Simulation summary

According to r2SCAN meta-GGA, Ni₅Pa in F4̄3m has an atomic volume of 12.9 Å3/atom.
According to r²SCAN+rVV10, NaSbSe₂ in R3̄m has an atomic volume of 25.4 Å3/atom.
According to r²SCAN+rVV10, ZrSeS₂ in Pm has an atomic volume of 21.8 Å3/atom.
According to r2SCAN meta-GGA, Tl₆Zn₄PtS₄ in P3m1 has an atomic volume of 24.0 Å3/atom.
At the r2SCAN meta-GGA level, Li4Al2Si in R-3m shows an atomic volume of 15.2 Å3/atom.
According to r²SCAN+D4, NbGaF₆ in R3̄ has an atomic volume of 14.6 Å3/atom.
According to r2SCAN meta-GGA, V5S4 in I4/m has an atomic volume of 14.0 Å3/atom. Experimentally, it has a volume of 14.47 Å³/atom (diffraction).
At the r²SCAN+rVV10 level, K2YScSe4 in P2/m shows an atomic volume of 27.1 Å3/atom.
According to r2SCAN meta-GGA, AlGaTi in I4₁/amd has an atomic volume of 15.4 Å3/atom.
According to r²SCAN+U, Na3FeF6 in R3 has an atomic volume of 12.8 Å3/atom. Measurements on Na3FeF6 (P21) find a volume of 12.60 Å³/atom (diffraction).
At the r2SCAN meta-GGA level, lithium ruthenate (Li₂RuO₃) in P2₁/m (ISPIN = 1) shows an atomic volume of 8.6 Å3/atom.
According to r²SCAN+rVV10, Na₄KCl₅ in I4/m has an atomic volume of 23.5 Å3/atom.
According to r2SCAN meta-GGA, PdK₂Se₂ in Cmc2₁ has an atomic volume of 27.9 Å3/atom.
At the r2SCAN meta-GGA level, InLaLi₂ in P6₃/mmc shows an atomic volume of 23.6 Å3/atom.
According to r2SCAN meta-GGA, Be₁₅Hf₆B₈ in Fm3̄m has an atomic volume of 10.2 Å3/atom.
According to r2SCAN meta-GGA, W₂TbNaO₈ in P1 has an atomic volume of 12.7 Å3/atom.
At the r²SCAN+rVV10 level, WK₂P₂ in Ibam shows an atomic volume of 27.7 Å3/atom.
At the DFT (PBEsol) level, Cu₂BaAs₂ in P3̄m1 shows an atomic volume of 21.4 Å3/atom.
According to r2SCAN meta-GGA, IrMgH in P4/mmm has an atomic volume of 10.9 Å3/atom.
At the r2SCAN meta-GGA level, Hg₂Mg₁₅Sr₂ in R3̄m shows an atomic volume of 25.1 Å3/atom.
According to r2SCAN meta-GGA, PbNbSe2 in P63/mmc has an atomic volume of 24.7 Å3/atom.
At the vdW-DF3-opt2 level, ZrP₂O₆ in R3̄ shows an atomic volume of 15.1 Å3/atom.
At the r²SCANh level, AgMoO2(AsO4) in Pca21 shows an atomic volume of 13.7 Å3/atom.
At the r²SCAN+rVV10 level, Tl₃RbBr₄ in Pm3̄m shows an atomic volume of 36.8 Å3/atom.
According to r²SCAN+rVV10, NaSnN in P63mc has an atomic volume of 17.2 Å3/atom. As measured, it has a volume of 17.44 Å³/atom (220 K, diffraction).
At the HSE06 hybrid DFT level, Ca3SbP in Pnma shows an atomic volume of 30.8 Å3/atom.
At the r2SCAN meta-GGA level, Nb₄Pb₂K₂O₁₃ in Amm2 shows an atomic volume of 14.5 Å3/atom.
At the r2SCAN meta-GGA level, Lu2HgS4 in Fd-3m shows an atomic volume of 24.3 Å3/atom.
At the r2SCAN meta-GGA level, Au₂BaO₄ in Cmmm shows an atomic volume of 17.6 Å3/atom. Experimentally, Au2BaO4 (I41/a) has a volume of 15.14 Å³/atom (diffraction).
According to r²SCAN+rVV10, HgCa₂N in P3̄m1 has an atomic volume of 21.4 Å3/atom.
At the r²SCAN+rVV10 level, AlGaRu in P4/mmm shows an atomic volume of 13.7 Å3/atom.
According to r2SCAN meta-GGA, CuAl3As2Se2 in P-4m2 has an atomic volume of 22.2 Å3/atom.